DFT results

crystal & symmetry & case & functional & result & lab value \\
\hline
neodymium hexaboride (NdB$_{6}$) & Pm$\bar{3}$m, no. 221 & - & BLYP & formation energy -0.47 eV/atom & formation enthalpy = -327 kJ/mol, or -0.484 eV per atom (at 298 K) \\
NaCl-type lithium bromide & - & - & HSEsol & formation energy -1.70 eV/atom & formation enthalpy = -83.9 kcal/mol (NaCl type, 298 K) \\
GdAs & Fm-3m & - & HSEsol & calculated band gap 0.00 eV & - \\
cadmium tetraphosphide (CdP$_{4}$) & P2$_{1}$/c, no. 14 & using the r²SCAN-relaxed structure & B3LYP & calculated band gap 1.55 eV & band gap = 1.15 eV (monoclinic, polycrystal, thermal gap from electrical measurements, resistivity and Hall constant) \\